Calculated properties

CdGa3SnP5 [P1] was studied in HSE06 hybrid DFT, where its theoretical direct band gap equals 1.99 eV.
Within r2SCAN meta-GGA, 27R-SiC is found to have an E$_f$ of -0.30 eV atom⁻¹. When SiC (F-43m) is measured, the formation enthalpy is -73.1 kJ/mol (give or take 0.033, at 298 K).